First-principles data

compound	space group	case	method	volume [Å³ per atom]	measured
orthorhombic Cu4SbTe3	Pmm2	-	r2SCAN	23.4	-
monoclinic NiMo	P21/m	no spin	r2SCAN	12.9	-
monoclinic Be2Sr3O5	P21/c	-	r2SCAN	13.9	-
BiInSe2	R-3m	-	r²SCAN+rVV10	28.5	-
LiVO(PO4)	Cmme	-	r2SCAN	10.9	-
trigonal WCr11O18	P3	-	r²SCAN+U	9.9	-
monoclinic Y2Te3	C2/m	-	r²SCAN+rVV10	34.3	-
tetragonal IrB	I41md	-	r2SCAN	10.6	-
rhombohedral Ba2TlCsI6	R3	-	PBE	56.6	-
AgBiS2	R-3m	-	r2SCAN	22.2	AgBiS2 (P-3m1): volume 22.79 Å³/atom (diffraction)
monoclinic Ca2GeSiN4	C2	-	HSE06	14.2	-
rhombohedral SnCo2Fe2Ti3	R-3m	-	PBEsol	13.0	-